With DFT-r2SCAN, we obtain for Cl6Li2U in P-31m a volume of 24 Å³/atom.
With r²SCAN+rVV10, we obtain for BaNiS2 in P4/nmm a volume of 22 Å³/atom. Experiment gives it a volume of 21.82 Å³/atom (diffraction).
With r²SCAN+rVV10, we obtain for Cd7Sb2 in R-3m a volume of 25 Å³/atom.
Calculations on O4TeZn in P2/c with DFT-HSE06 yield a volume of 11 Å³/atom.
With DFT-r2SCAN, we obtain for Rb3Pd2CuTe2 in Cm (no spin) a volume of 31 Å³/atom.
With DFT-r2SCAN, we obtain for MgNi2O4 in P2/m a volume of 10 Å³/atom.
Calculations on Cu2Te3Th in Cmcm with r²SCAN+rVV10 yield a volume of 25 Å³/atom.
Calculations on FISn in Pnma with r²SCAN+rVV10 yield a volume of 28 Å³/atom.
With DFT-r2SCAN, we obtain for Cu8KSe2 in Cmmm a volume of 16 Å³/atom.
With DFT-r2SCAN, we obtain for GeB2O3(OH)2 in Cm a volume of 9 Å³/atom.
Calculations on SSeY in P4/nmm with DFT-PBE yield a volume of 21 Å³/atom.
Calculations on BaIn2O6Po in R3 with DFT-HSE06 yield a volume of 15 Å³/atom.